r2SCAN meta-GGA run on orthorhombic In4PSb3 [Pmm2] finished: formation energy per atom = -0.25 eV/atom
GGA-PBEsol run on monoclinic Li2Ag3In3 [Cm] (remark: doubtful: the k-mesh, or the interpolation on it, may be too coarse) finished: DOS within ~0.2 eV of E_F = 0.296 states/eV per atom
SevenNet-0 (machine-learned potential) run on TiZrCN [R3m] finished: cell volume per atom = 11.4 Å3/atom
GGA-PBE run on Hf2CN [R-3m], +1% uniaxial strain along [100] finished: mean transverse strain ε_trans = -0.212 %
PBE+U run on BaSr2Mn2O7 [I4/mmm] finished: net spin moment = 0.56 μB/atom
PET-OMat-S (machine-learned potential) run on Ni2Ge [Pnma] finished: cell volume per atom = 11.9 Å3/atom
GGA-PBEsol run on monoclinic Ga3InO6 [Cm] finished: formation energy per atom = -1.87 eV/atom
DFT-LDA run on orthorhombic RbTiOSe [Pmm2] finished: cell volume per atom = 23.8 Å3/atom
r²SCAN+D3(BJ) run on Sn5S3Se7 [P3m1], +1.5% biaxial strain in the (0001) plane finished: a = 3.833 angstrom, lattice constant c = 30.28 angstrom, density ρ = 5.356 g/cm3, average nearest-neighbor distance = 2.677 angstrom, distance from sulfur to the closest atom in its first coordination shell = 2.623 angstrom, maximum first-shell S–neighbour separation r_max = 2.625 angstrom
GGA-PBEsol run on cubic LiCuMn4S8 [F-43m] finished: DOS within ~0.4 eV of E_F = 0.443 states/eV per atom, DOS spin polarization near E_F = -73.33 %, largest on-site spin moment = 2.301 μB
GGA-PBEsol run on monoclinic Rb2GeSe3 [C2/m] finished: a = 13.93 angstrom, lattice parameter b = 7.083 angstrom, lattice constant c = 10.01 angstrom, density ρ = 3.924 g/cm3, average nearest-neighbor distance = 2.697 angstrom, interaxial angle β in the conventional cell = 124.6 deg; vs experiment: a = 13.885, b = 7.133, c = 9.984 Å (X-ray diffraction, on the paper's own axes)
GGA-PBE run on orthorhombic TiVGe2Si2 [F222], uniaxial strain ∥ [100]: -1.6% finished: cell volume per atom = 14.3 Å3/atom
GGA-PBE run on hexagonal WCoGe [P-62m], FM ordering finished: a = 6.049 angstrom, lattice constant c = 3.865 angstrom, density ρ = 12.83 g/cm3, average nearest-neighbor distance = 2.427 angstrom
GGA-PBEsol run on GaAlAs2 [P3m1], on the lattice of GaAlP2 (remark: doubtful) finished: ε(0) = 11.9
GGA-PBEsol run on Cs2PtCl4 [P4/mmm] finished: cell volume per atom = 35.5 Å3/atom; vs experiment: Cs2PtCl4 (Cmcm): volume 37.50 Å³/atom (diffraction)
HSE06 hybrid DFT run on Li2RhScO4 [P-3m1] finished: calculated bandgap = 2.94 eV
GGA-PBE run on β-Si3N4 [P63/m], started as P63 finished: calculated bandgap = 4.25 eV; vs experiment: Si3N4 (amorphous): band gap 4.8 eV (photoelectron spectroscopy)
HSE06@PBE run on trigonal Cd2Zn6S7Se [P3m1], +1.6% (0001) biaxial strain finished: calculated direct gap E_g,dir = 2.427 eV
Tersoff (force field) run on orthorhombic Ge7Si [Cmm2], +2% (001) biaxial strain finished: strain-induced change in total energy = 9.641 meV per atom, direction-averaged in-plane stress σ_ip (positive for tension) = 3.334 GPa
AM05 run on rock-salt NbC [Fm-3m] finished: formation energy per atom = -0.65 eV/atom; vs experiment: formation enthalpy -33.4 kcal/mol (298 K)
GGA-PBEsol run on Ni3Cu4 [I4/mmm], at 8 GPa finished: volumetric strain = -3.756 %
GGA-PBE run on MnAuAl4 [I422] (remark: doubtful) finished: DOS spin polarization near E_F = 7.33 %
PW91 run on NaCl-type SmO, P = 12 GPa finished: calculated bandgap = 0.00 eV
r2SCAN meta-GGA run on cubic CsPbBr3 [Pm-3m], +3% uniaxial strain along [110], other dimensions held finished: average nearest-neighbor distance = 3.230 angstrom, distance from bromine to the closest atom in its first coordination shell = 2.967 angstrom, maximum first-shell Br–neighbour separation r_max = 3.011 angstrom